With GGA-PBEsol, we obtain for Cr2CoC (Pnma) a unit cell dimension a of 5.132 Å, a unit-cell edge length b of 6.449 Å, a lattice parameter c of 4.424 Å, a mass per unit volume of 7.936 g/cm3, an average nearest-neighbour interatomic distance of 1.983 Å and a shortest nearest-neighbor distance of 1.922 Å.

With r²SCAN, we obtain for Sc3Ru2Cu (P4/mmm) a unit cell dimension a of 3.237 Å and a lattice parameter c of 9.470 Å.

With GGA-PBEsol, we obtain for Ti substituting for Ca in Ca2PdIn8 (P4/mmm) (25% Ti) a unit cell dimension a of 4.620 Å, a lattice parameter c of 11.83 Å, an average distance from the dopant site to its 13 nearest neighbors of 3.184 Å and a lattice volume change on a per-atom basis of -3.498 %.

Calculations on a Pt atom occupying a Ru lattice site in ruthenium diboride (Pmmn) (1-in-8 replacement) with r²SCAN yield a unit cell dimension a of 2.885 Å, a unit-cell edge length b of 4.674 Å, a lattice parameter c of 4.048 Å, an average distance from the dopant site to its 8 nearest neighbors of 2.241 Å and a lattice volume change on a per-atom basis of 1.337 %.

Calculations on a Se atom occupying an Ir lattice site in rutile-type iridium(IV) oxide (6.25% Se doping) with r²SCAN yield a unit cell dimension a of 4.497 Å, a lattice parameter c of 3.165 Å, an average distance from the dopant site to its 6 nearest neighbors of 2.018 Å and a lattice volume change on a per-atom basis of 0.534 %.

Experimentally, Ge (P43212) has a = 5.927, c = 6.969 Å (simple tetragonal st12 (Ge-III), X-ray diffraction) and a density of 5880 kg/m³, or 5.88 g/cm³ (γ, tP12, metastable, decompressed from high pressure). Calculations on Ge (P43212) with r²SCAN yield a unit cell dimension a of 5.946 Å, a lattice parameter c of 7.096 Å, a mass per unit volume of 5.768 g/cm3, an average nearest-neighbour interatomic distance of 2.484 Å and an average distance from Ge to its 4 nearest neighbors of 2.494 Å.

With r²SCAN, we obtain for a Ga atom occupying a Zn lattice site (site 1 of 2) in CdHg2Zn2Se5 (Cm) (1-in-6 replacement) a unit cell dimension a of 7.310 Å, a unit-cell edge length b of 4.225 Å, a lattice parameter c of 17.61 Å, an average distance from the dopant site to its 4 nearest neighbors of 2.513 Å and a lattice volume change on a per-atom basis of 1.382 %.

With HSE, we obtain for Li2SnGeS4 (Cm) a unit cell dimension a of 8.322 Å, a unit-cell edge length b of 9.169 Å and a lattice parameter c of 5.951 Å.

Calculations on Nb2VO6 (P42/mnm) with r²SCAN (remark: not the ground state) yield a unit cell dimension a of 4.766 Å and a lattice parameter c of 9.067 Å.

Calculations on MoIr6Rh (P-6m2) with r²SCAN yield a unit cell dimension a of 5.486 Å and a lattice parameter c of 4.379 Å.

With GGA-PBEsol, we obtain for S substituting for N in Cr3PtN (Pm-3m) (1 in 8) (remark: doubtful) a unit cell dimension a of 3.827 Å, an average distance from the dopant site to its 6 nearest neighbors of 2.163 Å and a lattice volume change on a per-atom basis of 3.141 %.

Calculations on Sr2ScO3F (P4/nmm) with r²SCAN yield a unit cell dimension a of 4.044 Å and a lattice parameter c of 12.88 Å.

With r²SCAN, we obtain for I substituting for Se (7-fold site) in Rb2SrSn2Se4 (C2/m) (1 in 12) a unit cell dimension a of 18.27 Å, a unit-cell edge length b of 4.262 Å, a lattice parameter c of 8.890 Å, an average nearest-neighbor distance at the doped site of 3.419 Å and a lattice volume change on a per-atom basis of 3.788 %.

Calculations on a Ge atom occupying an Al lattice site (site 3 of 7) in Al7As2Sb5 (R3m) (1-in-21 replacement) with r²SCAN yield a unit cell dimension a of 4.286 Å, a lattice parameter c of 73.06 Å, an average distance from the dopant site to its 4 nearest neighbors of 2.673 Å and a lattice volume change on a per-atom basis of 0.519 %.

With r²SCAN, we obtain for Ca6Ag5PdAl9 (Cm) (close pair) a unit cell dimension a of 13.43 Å, a unit-cell edge length b of 12.96 Å, a lattice parameter c of 10.80 Å and a shortest Pd–Pd distance of 3.066 Å.

Calculations on a Mg atom occupying a Sb lattice site (site 1 of 3) in LiSb3O4Cl2 (Amm2) (1-in-9 replacement) with r²SCAN yield a unit cell dimension a of 5.307 Å, a unit-cell edge length b of 5.234 Å, a lattice parameter c of 11.80 Å, an average distance from the dopant site to its 4 nearest neighbors of 2.137 Å and a lattice volume change on a per-atom basis of -0.866 %.

Calculations on TaW2B4 (Immm) with r²SCAN yield a unit cell dimension a of 3.090 Å, a unit-cell edge length b of 3.202 Å, a lattice parameter c of 13.87 Å, a mass per unit volume of 14.32 g/cm3, an average nearest-neighbour interatomic distance of 2.045 Å and a shortest nearest-neighbor distance of 1.821 Å.

With r²SCAN, we obtain for As substituting for Ti in AlB2-type TiB2 (P6/mmm) (1 in 8) a unit cell dimension a of 3.037 Å, a lattice parameter c of 3.286 Å, an average distance from the dopant site to its 12 nearest neighbors of 2.439 Å and a lattice volume change on a per-atom basis of 2.818 %.

With r²SCAN, we obtain for an In atom occupying an Al lattice site in Ti3AlB4 (Pmmm) (1-in-4 replacement) a unit cell dimension a of 3.037 Å, a unit-cell edge length b of 3.297 Å, a lattice parameter c of 8.342 Å, an average distance from the dopant site to its 2 nearest neighbors of 2.459 Å and a lattice volume change on a per-atom basis of 1.802 %.

With HSE, we obtain for Cu substituting for Ge in thortveitite-type Sc2Ge2O7 (C2/m) (1 in 8) a unit cell dimension a of 6.405 Å, a unit-cell edge length b of 8.807 Å, a lattice parameter c of 4.961 Å, an average distance from the dopant site to its 4 nearest neighbors of 1.809 Å and a lattice volume change on a per-atom basis of 0.038 %.

Calculations on Cd substituting for Ga (site 4 of 5) in InGa5PAs5 (Pm) (1 in 10) with r²SCAN yield a unit cell dimension a of 7.015 Å, a unit-cell edge length b of 4.048 Å, a lattice parameter c of 9.974 Å, an average distance from the dopant site to its 4 nearest neighbors of 2.590 Å and a lattice volume change on a per-atom basis of 1.628 %.

With r²SCAN, we obtain for La2Pd4AuSb3 (C222) a unit cell dimension a of 6.486 Å, a unit-cell edge length b of 6.538 Å and a lattice parameter c of 10.55 Å.

With r²SCAN, we obtain for Pt4AuZn10 (C2/m) a unit cell dimension a of 7.277 Å, a unit-cell edge length b of 4.202 Å and a lattice parameter c of 17.19 Å.

With r²SCAN, we obtain for a Re atom occupying a Ru lattice site (next to 5 As and 1 P) in ordered RuAs1.5P0.5 (Pm) (1-in-8 replacement) a unit cell dimension a of 5.375 Å, a unit-cell edge length b of 2.971 Å, a lattice parameter c of 6.159 Å, an average distance from the dopant site to its 6 nearest neighbors of 2.474 Å and a lattice volume change on a per-atom basis of 0.668 %.